DFT results

| Formula | Space group | Case | Functional | Remark | Result | experiment |
|---|---|---|---|---|---|---|
| plutonium triiodide (PuI3) | - | 2D form | PBEsol+U | - | ionization energy 5.81 eV | - |
| 1T-hafnium disulfide | - | uniaxially strained by +2% along [0001], zero transverse strain | HSE12 | - | mean electron effective mass 0.58 m_e | - |
| Ga2AlNAs2 | P3m1 | - | vdW-DF2 | - | density of states within about 0.4 eV of the Fermi level 0.120 states/eV per atom | - |
| Fe3Ni2 | P4/mmm | - | MGGAC | - | net magnetic moment 1.98 μB/atom | Fe0.6Ni0.4 (alloy, Fm-3m): saturation moment per atom = 1.78 μB (magnetisation) |
| AgGa2S3Br | Cm | with the lattice vectors of AgGa2S3I | DFT-r2SCAN | - | mean distance to the nearest neighbour 2.320 Å; mean distance from the Br site to its 2 nearest neighbours 2.580 Å | - |
| Chevrel-phase UMo6S8 | - | - | PBEsol+D3(BJ)-ATM | doubtful: it includes the strain energy of another functional's geometry | formation energy -0.97 eV/atom | - |
| Pb5SnS5Se | P3m1 | - | DFT-PBEsol | doubtful: the gap is so narrow that the bands may be crossed or inverted | computed smallest direct gap 0.065 eV | - |
| ordered Al0.8Ga0.2As | I-4 | - | DFT-r2SCAN | - | formation energy -0.60 eV/atom | - |
| NiCu4In3 | P3m1 | - | MACE-MPA-0 (machine-learned potential) | doubtful: it relaxed to a cell whose proportions differ from the given one's by over 8% | formation energy 0.28 eV/atom | - |
| HfPt2Se5Te | P3m1 | (0001)-plane biaxial strain: -0.75% | r2SCAN+rVV10 | doubtful: the average over energy may be far from the value at the Fermi level itself, and can even change the other way | density of states within about 0.2 eV of the Fermi level 0.105 states/eV per atom | - |
| chalcopyrite CdGeP2 | I-42d | +4.5% biaxial strain in the (001) plane, other dimensions held | TASK | - | computed smallest direct gap 1.184 eV | unstrained CdGeP2 (I-42d): band gap = 1.8 eV |
| TeO2Cl2 | Fdd2 | - | r2SCAN0 | - | computed band gap 4.52 eV | - |